{"formula": "O6Pb2TiZr", "sg": "I4mm", "case": "ε_biax = -1.6% in the (001) plane", "xc": "GGA-PBEsol", "calculated smallest direct gap [eV]": 2.764}
{"formula": "Al2LuO6Sc", "sg": "R3", "xc": "HSE", "calculated smallest direct gap [eV]": 6.794}
{"formula": "wurtzite CdS", "experiment": "band gap 2.42 eV (wurtzite, at Γ)", "xc": "AM05", "calculated smallest direct gap [eV]": 1.188}
{"formula": "CO8SiSn2", "sg": "C2", "case": "ε_biax = +2% in the (100) plane", "xc": "HSE06@PBE", "calculated smallest direct gap [eV]": 4.244}
{"formula": "MoS4W", "case": "sheet", "xc": "GGA-PBE", "calculated smallest direct gap [eV]": 1.723}
{"formula": "cubic O3SrTi", "sg": "Pm-3m", "case": "(001)-plane biaxial strain: +1.6%, cell clamped out of plane", "experiment": "unstrained O3SrTi (cubic perovskite, Pm-3m): smallest direct gap 3.75 eV (Γ-Γ)", "xc": "HSE", "calculated smallest direct gap [eV]": 3.543}
{"formula": "2H-AlN", "experiment": "band gap 6.2 eV (adamantine, 300 K)", "xc": "r2SCAN+rVV10", "calculated smallest direct gap [eV]": 4.868}
{"formula": "GeN4Si2", "sg": "I-42d", "xc": "PBE0@PBE", "calculated smallest direct gap [eV]": 5.469}
{"formula": "CdHg2S5Zn2", "sg": "Imm2", "xc": "PBE+D3(BJ)", "calculated smallest direct gap [eV]": 0.597}
{"formula": "O2SnZn", "sg": "I4mm", "xc": "GW (G₀W₀@PBE)", "calculated smallest direct gap [eV]": 2.063}
{"formula": "BP", "sg": "P-6m2", "experiment": "BP (F-43m): smallest direct gap 4.25 eV (film, photo- and electroreflectance)", "xc": "DFT-LDA", "calculated smallest direct gap [eV]": 0.707}
{"formula": "O3Sc2", "sg": "R-3c", "experiment": "O3Sc2 (cubic, Ia-3): band gap 6.0 eV", "xc": "HSE", "calculated smallest direct gap [eV]": 6.236}
{"formula": "Al2Cs2O3S", "sg": "R-3m", "case": "ε_biax = -0.75% in the (0001) plane", "xc": "HSE06@PBE", "calculated smallest direct gap [eV]": 4.892}
{"formula": "Ba2O3Pd", "sg": "Immm", "case": "ε_biax = -1.5% in the (001) plane", "xc": "TPSS", "remark": "doubtful: the gap is so narrow that the bands may be crossed or inverted", "calculated smallest direct gap [eV]": 0.733}
{"formula": "MgO2Zn", "sg": "R-3m", "experiment": "MgO2Zn (alloy, P63mc): band gap 4.5 eV (film)", "xc": "GW (G₀W₀@PBE)", "calculated smallest direct gap [eV]": 4.937}
{"formula": "Ge2SeSn2Te3", "case": "sheet, +0.8% in-plane biaxial strain", "xc": "HSE03", "calculated smallest direct gap [eV]": 0.549}
{"formula": "O8TiZr3", "sg": "P-4m2", "xc": "GGA-PBE", "calculated smallest direct gap [eV]": 2.370}
{"formula": "F4Ge", "case": "sheet", "xc": "PBE0", "calculated smallest direct gap [eV]": 7.577}
{"formula": "AlBa2O6Ta", "sg": "P4/mmm", "xc": "revPBE", "calculated smallest direct gap [eV]": 1.374}
{"formula": "Mo2NbReS8", "case": "sheet, +1% in-plane biaxial strain", "xc": "GGA-PBE", "calculated smallest direct gap [eV]": 1.078}
{"formula": "AlB2N3", "sg": "Cm", "case": "under 12 GPa pressure", "xc": "DFT-LDA", "calculated smallest direct gap [eV]": 3.191}
{"formula": "InGa3Te4", "sg": "P3m1", "xc": "HSEsol", "remark": "doubtful: the step to a band edge, which was taken from another method's bands, may not hold here", "calculated smallest direct gap [eV]": 0.881}
{"formula": "NaInTe2", "sg": "I4/mcm", "xc": "GW (G₀W₀@PBE)", "calculated smallest direct gap [eV]": 1.480}
{"formula": "cubic SrZrO3", "sg": "Pm-3m", "xc": "GW (G₀W₀@PBE)", "calculated smallest direct gap [eV]": 5.250}
{"formula": "InGa3Al2P6", "sg": "Pm", "case": "+1% uniaxial strain along [010]", "xc": "HSE06@PBE", "calculated smallest direct gap [eV]": 2.242}
{"formula": "Cs2ZrF6", "sg": "P-3m1", "xc": "GGA-PBE", "calculated smallest direct gap [eV]": 7.102}
{"formula": "GeO4Si", "sg": "Cc", "case": "ε_biax = -2.4% in the (001) plane", "xc": "HSE06@PBE", "calculated smallest direct gap [eV]": 6.313}
{"formula": "Cu7InO4", "sg": "P2/m", "case": "ε_biax = -1.5% in the (100) plane", "xc": "GGA-PBE", "calculated smallest direct gap [eV]": 0.837}
{"formula": "SnGeSi2O8", "sg": "C2", "xc": "MS2", "calculated smallest direct gap [eV]": 3.896}
{"formula": "BeCd2HgTe4", "sg": "Pm", "case": "ε_biax = +0.75% in the (010) plane", "xc": "AM05", "calculated smallest direct gap [eV]": 0.599}
{"formula": "cubic perovskite O3PbSn", "sg": "Pm-3m", "experiment": "O3PbSn (Fd-3m): band gap 2.8 eV (powder, UV-vis diffuse reflectance)", "xc": "GW (G₀W₀@PBE)", "calculated smallest direct gap [eV]": 3.280}
{"formula": "GeSeSn4Te4", "sg": "R3m", "case": "(0001)-plane biaxial strain: +2.4%, cell clamped out of plane", "xc": "DFT-LDA", "calculated smallest direct gap [eV]": 0.275}